Calculated properties

When Zn₂SeTe (P4̄m2, no. 115) ([001] axis strained uniaxially by +1%) is calculated with HSE03, the calculated min. direct gap is 1.740 eV. Experiment gives unstrained ZnSe0.5Te0.5 (alloy, F-43m) a band gap of 2.3 eV. We ran DFT-HSE06 on CdAlGaSe₃Te (P1, no. 1) ((100) plane strained biaxially by +3%) and found that its calculated min. direct gap is 2.386 eV. We ran DFT-PBEsol on Pb2Hg2Zn3Te7 (R3m) and found that its calculated min. direct gap is 0.734 eV. When SrTe (Pm-3m) (on the lattice of BaTe) is calculated with rVV10, the calculated min. direct gap is 0.524 eV. In experiments on unstrained SrTe (Fm-3m), the smallest direct gap is 3.6 eV (optical spectroscopy).